Calculated properties

At the r2SCAN meta-GGA level, BaGaGe (space group P6<sub>3</sub>/mmc, no. 194) shows a mean atomic volume of 27.9 Å³/atom. At the r2SCAN meta-GGA level, Sc<sub>6</sub>Bi<sub>5</sub>Te (space group C2/m, no. 12) shows a mean atomic volume of 26.9 Å³/atom. At the r2SCAN meta-GGA level, Y<sub>3</sub>Ga<sub>3</sub>Al<sub>2</sub>SnO<sub>14</sub> (space group P321, no. 150) shows a mean atomic volume of 12.1 Å³/atom. Experimentally, Na2S (Fm-3m) has a volume of 23.39 Å³/atom (diffraction). According to rev-vdW-DF2, Na2S (space group Pnma) has a mean atomic volume of 21.2 Å³/atom.